First-principles data

Formula	Symmetry	System	measured	Method	Remark	Result
LaZn3AlTi3O12	R-3	neutral O vacancy, O-rich	-	r²SCAN	-	E_f 5.65 eV
CsScTe2	R-3m	-	-	r²SCAN+rVV10	-	mean atomic volume 35.4 A^3/atom
Nb3Mo18Tc4S47	P3	-	-	r²SCAN+rVV10	-	ΔHf -0.95 eV per atom
HfZr2 (401) surface	Cmcm	-	-	r²SCAN	-	electron work function 3.46 eV
LiScPt2 (331) surface	Fm-3m	-	-	r²SCAN	-	electron work function 3.94 eV
Sn2Ta2O7	Fd-3m	-	volume = 13.08 Å³/atom (diffraction)	r²SCAN	-	mean atomic volume 13.7 A^3/atom
Rh3Bi2Te	Cmcm	-	-	r²SCAN	-	mean atomic volume 20.7 A^3/atom
Bi6RuO12	P-1	neutral Vac_O	-	r²SCAN	-	M_tot(with vacancy) − M_tot(pristine) 0.07 μB
Ti4Be2C5 (01-14) surface	P-3m1	-	-	r²SCAN	-	electron work function 4.50 eV
Ti2MoN4	Cmmm	-	-	r²SCAN	-	shear modulus of elasticity 155 GPa; Young's modulus of elasticity 378 GPa
Sr4W3O13	P-1	-	-	HSE	-	mean atomic volume 15.7 A^3/atom
Ge2SiSe4Br4	P222_1	As_Se	-	the study of a defect (r²SCAN+rVV10, against HSE06's band edges, with one trapped carrier's self-interaction removed)	-	E_form (mid-gap Fermi level, growth conditions favoring the defect) 1.30 eV
FeB-type lanthanum monosilicide (101) surface	-	-	-	r²SCAN+rVV10	-	surface formation energy 1.22 J m⁻²
BaPaN2	P4/nmm	-	-	r²SCAN+rVV10	-	calculated density 7.89 g/cm³; E_compound − E_competing phases 181 meV atom⁻¹; atomisation energy per atom 6.00 eV per atom; N(EF) 0.32 per eV per atom
CdS (cadmium sulphide)	C2/m	-	CdS (hexagonal, P63mc): bulk modulus = 59 GPa (293 K, polycrystal average from single-crystal data)	r²SCAN+rVV10	-	bulk elastic modulus 50 GPa
ScMoAl	Pnma	-	-	r²SCAN	-	ΔHf -0.22 eV per atom
Ag4Hg4V3O12(AsO4)	C2	-	-	the study of doping limits (r²SCAN, against HSE06's band edges)	-	n-type doping limit below the conduction band minimum 1.08 eV; p-type pinning level E_pin − E_VBM 0.84 eV; lower of the n-type and p-type doping limits 0.84 eV
C12As4N12BrF31	P1	-	-	HSE06+D3	-	mean atomic volume 14.1 A^3/atom
YAgO2 (10-17) surface	R-3m	-	-	r²SCAN	-	VBM depth below vacuum 4.70 eV
Nb2CSe2	P6_3mc	-	-	r²SCAN+rVV10	-	mean atomic volume 17.3 A^3/atom
B2AsP	P-4m2	-	-	the study of doping limits (r²SCAN+rVV10, against HSE06's band edges)	-	n-type doping limit below the conduction band minimum -0.47 eV; p-type pinning level E_pin − E_VBM -1.01 eV
Al4O	P3m1	-	-	r²SCAN+rVV10	-	mean atomic volume 13.7 A^3/atom
CuTi4Te8	P3m1	(0001) surface, slab: large	-	the study of adsorption in BEEF-vdW (on RPBE's structures)	-	BEEF-vdW error estimate for E_ads(Cl) 0.33 eV
Li4NiFeSc4O10	C2/c	-	-	r²SCAN+U	the magnetic order is undecided	highest magnetic moment on any atom 3.43 μB; magnetic polarization J 0.00 T; E(lowest non-FM order) − E(FM) -33 meV per magnetic atom